Simulation summary

SnO2 (P3121, trigonal), (0001) slab, slab thickness = 12.5 Å by HSE06@PBE -> theoretical smallest valence-to-conduction band gap at the same k-point 3.144 eV [experiment: bulk SnO2 (rutile, P42/mnm): band gap 3.7 eV]
LiSbSe2 (Cm, monoclinic) by RPBE -> theoretical smallest valence-to-conduction band gap at the same k-point 0.189 eV
AgSbSeTe (P3m1, trigonal), (11-20) slab, slab thickness = 4.2 Å by HSE06@PBE -> theoretical smallest valence-to-conduction band gap at the same k-point 2.384 eV
cubic K3Sb, (1 1 0) slab, slab thickness = 14.5 Å by optB88-vdW -> theoretical smallest valence-to-conduction band gap at the same k-point 0.601 eV [experiment: K3Sb (cubic, Fm-3m): band gap 1.4 eV (p-type)]
ScInF6 (R-3) by DFT-PBEsol -> theoretical smallest valence-to-conduction band gap at the same k-point 5.957 eV
In3GaTe2Se2 (C2, monoclinic) by DFT-HSE06 -> theoretical smallest valence-to-conduction band gap at the same k-point 0.720 eV
Sn3S2Se4 (Cm, monoclinic), two-dimensional (2D) nanosheet, layer number N = 1 by r2SCAN+rVV10 -> theoretical smallest valence-to-conduction band gap at the same k-point 1.120 eV
Sn2GeSe6 (P-31m, trigonal), two-dimensional (2D) nanosheet, number of layers: 3 by HSE06@PBE -> theoretical smallest valence-to-conduction band gap at the same k-point 1.074 eV
chalcopyrite AgAlSe2, (1 1 0) slab, slab thickness = 8.4 Å by DFT (LDA) -> theoretical smallest valence-to-conduction band gap at the same k-point 1.812 eV [experiment: bulk AgAlSe2 (I-42d): band gap 2.55 eV]
GaAs, (10-10) slab, approx. thickness 10 Å, P instead of the outermost As by HSE06@PBE -> theoretical smallest valence-to-conduction band gap at the same k-point 1.815 eV
chalcopyrite AgGaS2 (I-42d, tetragonal) by HSE06@PBE -> theoretical smallest valence-to-conduction band gap at the same k-point 2.136 eV [experiment: band gap 2.75 eV (chalcopyrite)]
Zn2SSe (R3m, rhombohedral) by HSEsol -> theoretical smallest valence-to-conduction band gap at the same k-point 2.571 eV